First-principles data

| formula | symmetry | case | functional | E_f [eV per atom] | experimental value |
|---|---|---|---|---|---|
| CsHg2GaF6 | I-4 | - | HSE06 | -2.08 | - |
| Ac2NiCrO6 | C2/m | - | r2SCAN+U | -2.86 | - |
| C2H2NBr2 | P-1 | - | r2SCAN+D4 | 0.01 | - |
| CdPo | F-43m | - | r2SCAN+rVV10 | -0.30 | - |
| Cs3RbBiH | Cmc21 | - | r2SCAN+rVV10 | -0.43 | - |
| LiMgF3 | R3c | - | PBE | -3.28 | - |
| CsKNaAs | F-43m | - | r²SCAN | -0.43 | - |
| Na2HoScO4 | P2/m | - | optB86b-vdW | -3.00 | - |
| CuS | I41/acd | NM calculation | PBE | -0.10 | CuS (covellite, P63/mmc): formation enthalpy = -53.1 kJ/mol, or -0.275 eV/atom (298.15 K) |
| NiTiSiO5 | Cc | - | r2SCAN+U | -2.69 | - |
| La2Mg | I4/mmm | - | PBE | -0.06 | - |
| Ni3O4(OH)2 | P-1 | - | r²SCAN | -0.98 | - |
| GdScMg6 | Fm-3m | - | r²SCAN | -0.06 | - |
| CsCoF4 | P4/mmm | - | r2SCAN+rVV10 | -2.59 | - |
| LaIrH6 | F-43m | - | r²SCAN | -0.59 | - |
| Ni2TaSn | Fm-3m | - | r²SCAN | -0.17 | - |
| Sr2NiSbO6 | I4/m | - | r2SCAN+U | -2.21 | - |
| MnSiF6 | P21/c | - | r2SCAN+U | -3.28 | - |
| Yb3SbN | Pm-3m | - | PBE | -1.07 | - |
| HoBi | Fm-3m | - | r²SCAN | -1.08 | formation enthalpy = -220.6 kJ/mol (powder, 298 K, Knudsen effusion mass spectrometry) |
| LaZn13 | Fm-3c | - | r²SCAN | -0.25 | formation enthalpy = -277.2 kJ/mol, or -0.2052 eV/atom (powder, 298 K, solution calorimetry in liquid tin) |
| Cs2ReCl2F4 | C2/m | - | r2SCAN+rVV10 | -2.41 | - |
| K3VSe4 | R3c | - | PBE | -1.05 | - |
| NaMnCrO4 | Imma | - | r2SCAN+U | -2.09 | - |
| Th2N2Te | P-3m1 | - | PBE | -1.73 | - |
| Y2ReC2 | Pnma | - | r²SCAN | -0.55 | - |
| RbBe2Cl5 | P31m | - | PBE | -1.62 | - |
| TbIrAl4Si2 | P4/mmm | NM calculation | PBE | -0.56 | - |
| Sc2NbWCN3 | P3m1 | - | r²SCAN | -1.44 | - |
| Cs2NaLaAs2 | P42/nmc | - | r²SCAN | -0.94 | - |
| KYThTe4 | P21/m | - | r2SCAN+rVV10 | -1.52 | - |
| Na2OsO4 | P-62m | - | r²SCAN | -1.52 | - |